First-principles data

Q: What does r²SCAN+rVV10 give for Sr3As4 (Fdd2, no. 43)?
A: The shear modulus is 26 GPa and the Young's modulus is 65 GPa.

Task: estimate the r²SCAN result for ErV2Al20 (Fd-3m).
Answer: spin polarisation of the current, negative for the minority spin 0.00 %, lowest plasma frequency of any direction 2.70 eV, highest plasma frequency of any direction 2.70 eV, resistivity times mean free path 28.4 10⁻¹⁶ Ω m², resistivity times mean free path, along the best axis 28.4 10⁻¹⁶ Ω m² and resistivity times mean free path, along the worst axis 28.4 10⁻¹⁶ Ω m²

Task: estimate the r²SCAN result for Ti3SnO7 (P21/m, no. 11).
Answer: density 4.71 g/cm³, energy above competing phases 36 meV/atom and cohesive energy 6.32 eV/atom

Q: What does HSE give for Ag2ZnSiO4 (Pc, no. 7)?
A: The net moment is 0.00 μB per atom.

Task: estimate the r²SCAN result for the (10-1) surface of Y3SnTe2 (C2/c).
Answer: work function 3.35 eV

Task: estimate the r²SCAN result for orthorhombic strontium monouranate.
Answer: calculated least direct gap 2.34 eV

Q: What does BEEF-vdW, on RPBE's structures give for C49 titanium disilicide(010)?
A: The adsorption energy of H by BEEF-vdW is -0.16 eV, the adsorption energy of OH by BEEF-vdW is -0.93 eV and the adsorption energy of H less that of OH by BEEF-vdW is 0.77 eV.

Q: What does r²SCAN give for LiAuGa (P-6m2)?
A: The volume is 16.3 Å³ per atom.

Task: estimate the r²SCAN result for tetragonal PbTiO3 (P4mm).
Answer: mean surface energy of the equilibrium shape 0.828 J/m²

Task: estimate the r²SCAN result for LaTaN3(110) (P21/c, no. 14).
Answer: surface energy 1.44 J/m²

Task: estimate the r²SCAN result for the (10-14) surface of HfTiC2 (R-3m) (remark: on (10−14), with the saddle 0.46 eV below the gas).
Answer: barrier to splitting gaseous H2O in r2SCAN 0.00 eV

Task: estimate the RPBE result for FeCo6Al3(10-2) (P21/m, no. 11).
Answer: adsorption energy of O by RPBE -0.44 eV, adsorption energy of CO by RPBE -1.53 eV and adsorption energy of O less that of CO by RPBE 1.09 eV

Q: What does r²SCAN+rVV10 give for Sc4Sb3Se (Cmmm, no. 65)?
A: The net moment is 0.00 μB per atom.

Task: estimate the r²SCAN result for Cu4ZrTe4 (P-43m).
Answer: net moment 0.00 μB per atom

Q: What does r²SCAN give for tetragonal NiZn?
A: The root-mean-square Fermi velocity is 8.27 10⁵ m/s, the plasma frequency along a is 5.52 eV, the plasma frequency along b is 5.52 eV and the plasma frequency along c is 8.07 eV.

Q: What does r²SCAN give for Ta5Si3O (P63/mcm, no. 193)?
A: The volume is 14.3 Å³ per atom.

Q: What does r²SCAN give for Cu3AsTe4 (P-43m, no. 215)?
A: The net moment is 0.00 μB per atom.

Task: estimate the HSE result for NdTaO4 (C2/c) (remark: 4f levels left out).
Answer: calculated least direct gap 5.85 eV and calculated band gap with spin-orbit coupling 5.64 eV

Task: estimate the r²SCAN result for wurtzite ZnSe (P63mc).
Answer: volume 22.8 Å³ per atom
Measurements on it find a volume of 22.39 Å³/atom (diffraction).

Task: estimate the r²SCAN result for NbTe4 (P4/mcc).
Answer: energy of formation -0.36 eV per atom

Task: estimate the r²SCAN result for the (10-1) surface of NiGa7Si8O28 (P1) (remark: may be polar).
Answer: surface energy 0.99 J/m²

Q: What does HSE give for CaHf(BO3)2 (R-3, no. 148)?
A: The calculated least direct gap is 6.99 eV.

Q: What does r²SCAN give for the (201) surface of Zr5Ge4 (P41212)?
A: The surface energy is 1.81 J/m².

Q: What does r²SCAN give for Ca3HgTi8F40(120) (Cm, no. 8)?
A: The surface energy is 0.24 J/m².